We ran PET-MAD-S 1.6 (machine-learned potential) on ordered Cd0.5Zn0.5Se in R3m, #160 and found that its volume is 25.7 Å³ per atom. We ran GFN1-xTB (tight binding) on ordered GaAs0.75Sb0.25 in Cm, #8 and found that its volume is 25.3 Å³ per atom. When AlGaO3 in Pmn2_1, #31 (+1% biaxial strain in the (001) plane) is calculated with HSE06@PBE, the calculated band gap is 4.31 eV. In experiments on AlGaO3 (alloy, R-3c), the band gap is 6.45 eV (film, XPS energy-loss onset). When TiHfPbMgO6 in Amm2, #38 (at 6 GPa) is calculated with PET-OMat-S (machine-learned potential), the volume is 13.4 Å³ per atom. When CrW4N5 in I4/m, #87 (at 3 GPa) is calculated with vdW-DF2, the density of states within about 0.2 eV of the Fermi level is 0.275 states/eV per atom and the largest spin moment on one atom is 2.826 μB. We ran PBEsol on ZrHf2O6 in P-3m1, #164 (at 5 GPa) and found that its change in volume is -1.825 %. We ran WC on a free-standing 2D crystal of indium sesquitelluride (+2.25% biaxial strain in its plane) and found that its calculated band gap is 0.00 eV. We ran r2SCAN on Sn2AgAu in P3m1, #156 and found that its calculated band gap is 0.00 eV. We ran PBEsol on NbTa2Ti3C6 in P3m1, #156 (+1.6% biaxial strain in the (0001) plane) and found that its lattice constant a is 3.146 Å, its lattice constant c is 14.97 Å, its density is 8.674 g/cm³, its mean distance to the nearest neighbour is 2.197 Å, its shortest distance from Nb to its first shell of neighbours is 2.216 Å and its longest distance from Nb to its first shell of neighbours is 2.221 Å. When SnGeSi2O8 in Cmmm is calculated with PET-MAD-S 1.6+D3(BJ) (machine-learned potential), the volume is 9.1 Å³ per atom. We ran RPBE on WTi3O8 in Cmmm and found that its formation energy is -2.62 eV per atom. We ran PET-OMat-S+D3(BJ) (machine-learned potential) on ordered ZnSe0.5Te0.5 in P3m1, #156 and found that its shear modulus (Hill average) is 22.02 GPa, its Young's modulus (Hill average) is 58.11 GPa, its elastic constant C11 is 84.90 GPa, its elastic constant C12 is 42.42 GPa, its elastic constant C13 is 30.41 GPa and its elastic constant C33 is 106.6 GPa. We ran WC on ordered Nb0.5Ta0.5VSi2 in Pmmm, #47 (at 8 GPa) and found that its calculated band gap is 0.00 eV. We ran PBEsol+D3 on ordered Cd0.5Hg0.5S0.5Te0.5 in R3m, #160 (at 1.5 GPa) and found that its lowest optical phonon at the zone centre (negative if imaginary) is 17.71 cm⁻¹. We ran PBEsol on TaZrSi2 in P2_1/m, #11 (-2.4% uniaxial strain along [001]) and found that its longest distance from Ta to its first shell of neighbours is 2.768 Å and its mean transverse strain is 0.753 %. We ran HSE06 on ordered Ge0.75Si0.25 in P-6m2, #187 (-1% uniaxial strain along [0001]) and found that its calculated band gap is 0.78 eV. We ran PBEsol on CuMgSrSb2 in P3m1, #156 and found that its formation energy is -0.46 eV per atom. When Cs5RbI6 in P2/m is calculated with WC, the electron effective mass is 0.27 electron masses. When ordered Al0.625In0.125Ga0.25P0.25As0.75 in Pm, #6 is calculated with PBEsol, the volume is 22.8 Å³ per atom. When ordered Ba0.5Sr0.5Zr0.5Ti0.5O3 in Pmm2, #25 (-2.4% uniaxial strain along [001]) is calculated with HSE06, the calculated smallest direct gap is 3.854 eV. We ran TPSS on cubic niobium(III) nitride (remark: doubtful: it includes the strain energy of another functional's geometry) and found that its energy relative to the wurtzite structure is -280.7 meV/atom. We ran PBEsol on ordered Ge0.5Si0.5O2 in I-4, #82 (+1% uniaxial strain along [001]) and found that its lattice constant a is 4.971 Å, its lattice constant c is 7.523 Å, its density is 2.942 g/cm³, its mean distance to the nearest neighbour is 1.650 Å, its shortest distance from Si to its first shell of neighbours is 1.631 Å and its longest distance from Si to its first shell of neighbours is 1.631 Å. We ran PBEsol on scandium monotelluride in P6_3/mmc, #194 (started as P63/mmc) and found that its formation energy is -1.22 eV per atom. When AlB5As6 in P-6m2, #187 is calculated with PBE+D3(BJ), the formation energy is 0.66 eV per atom. When Ti3C2Al in P6_3/mmc, #194 is calculated with PBEsol, the volume is 12.4 Å³ per atom. When Pb3SnCs4Br12 in Im-3m, #229 is calculated with LAK, the volume is 42.2 Å³ per atom. When VMnN2Br2 in P-6m2, #187 is calculated with rev-vdW-DF2, the formation energy is -0.35 eV per atom. We ran PBEsol on pyrite-type ruthenium(IV) sulfide (at 3 GPa) and found that its hole mass (harmonic mean over directions) is 0.887 m_e. When Mo4SSe7 in P3m1 is calculated with LDA (remark: doubtful: it includes the strain energy of another functional's geometry), the formation energy is -0.77 eV per atom. When Sb4GaVO10 in Cm, #8 is calculated with PBE (remark: doubtful), the electron effective mass is 3.29 electron masses. When MoAl7 in Pm-3, #200 is calculated with PBEsol, the density of states within about 0.2 eV of the Fermi level is 0.261 states/eV per atom. When NiSe in Fm-3m is calculated with PET-OMAD-S (machine-learned potential), the bulk modulus is 129 GPa.